Calculated properties

MACE-MPA-0 (machine-learned potential) gives Rb4SeS4 (space group P-43m, no. 215) an enthalpy of formation of -0.68 eV/atom.
MACE-MPA-0 (machine-learned potential) gives ZrTiSr2O6 (space group P4/mmm, no. 123) an enthalpy of formation of -3.31 eV/atom.
DFT-LDA gives SnPbGe2 (space group Pm) an enthalpy of formation of 0.16 eV/atom.
SevenNet-l3i5 (machine-learned potential) predicts that zincblende gallium(III) nitride has an enthalpy of formation of -0.51 eV/atom. In the lab, GaN (P63mc) shows a formation enthalpy of -100 kJ/mol.
PET-OMat-S (machine-learned potential) gives CoFe2 (space group Fmmm, no. 69) an enthalpy of formation of -0.01 eV/atom.
DFT (PBE) gives a 2D slab of Hf2SrBaSe12 an enthalpy of formation of -0.88 eV/atom.
r2SCAN meta-GGA predicts that GaBiTe3 (space group C2/m, no. 12) has an enthalpy of formation of 0.00 eV/atom.
r²SCAN+D3(BJ) gives Ga4Al2Tl6S3Se9 (space group Cm, no. 8) an enthalpy of formation of -0.46 eV/atom.
r2SCAN meta-GGA predicts that Al4Rh3Ru (space group Im-3m, no. 229) has an enthalpy of formation of -1.11 eV/atom.
DFT (PBEsol) gives Ga3AlO6 (space group R3) an enthalpy of formation of -2.21 eV/atom.
PBE+D3(BJ) gives Ta2TeSe2S (space group P3m1, no. 156) an enthalpy of formation of -0.74 eV/atom.
PET-OMat-S (machine-learned potential) gives Na3SbSeS3 (space group R3m) an enthalpy of formation of -0.76 eV/atom.
DFT (PBEsol) gives LuSbO3 (space group R-3, no. 148) an enthalpy of formation of -2.43 eV/atom.
DFT (PBEsol) gives a 2D slab of Sn4Zr3HfSe16 an enthalpy of formation of -0.77 eV/atom.
DFT (PBEsol) predicts that SrBaH3NO6 (space group P-6, no. 174) has an enthalpy of formation of -1.67 eV/atom.
AM05 predicts that Sn3S2Se4 (space group Cm) (remark: doubtful: it includes the strain energy of another functional's geometry) has an enthalpy of formation of -0.41 eV/atom.
r2SCAN meta-GGA gives GaAlCdSe4 (space group I-4, no. 82) an enthalpy of formation of -0.86 eV/atom.
PET-OMat-S (machine-learned potential) predicts that PbBi3K2 (space group R-3m, no. 166) has an enthalpy of formation of -0.29 eV/atom.
DFT (PBE) predicts that CaSn (space group Cmcm) has an enthalpy of formation of -0.65 eV/atom. In experiments on CaSn (Cmcm), the formation enthalpy is -38 kcal/mol (298 K).
DFT-LDA gives SnHgN2 (space group P3m1, no. 156) (remark: doubtful: it includes the strain energy of another functional's geometry) an enthalpy of formation of 0.44 eV/atom.
LAK gives GaIn4As2Sb3 (space group R3m, no. 160) (remark: doubtful: it includes the strain energy of another functional's geometry) an enthalpy of formation of -0.31 eV/atom.
rSCAN predicts that a 2D slab of ordered MoSe0.5S1.5 (remark: doubtful: it includes the strain energy of another functional's geometry) has an enthalpy of formation of -0.91 eV/atom.
r2SCAN meta-GGA gives VTiTa2O8 (space group Cm, no. 8) (remark: doubtful: it includes the strain energy of another functional's geometry) an enthalpy of formation of -2.99 eV/atom.
DFT (PBE) predicts that WTaGe2Si2 (space group C2/m, no. 12) has an enthalpy of formation of -0.19 eV/atom.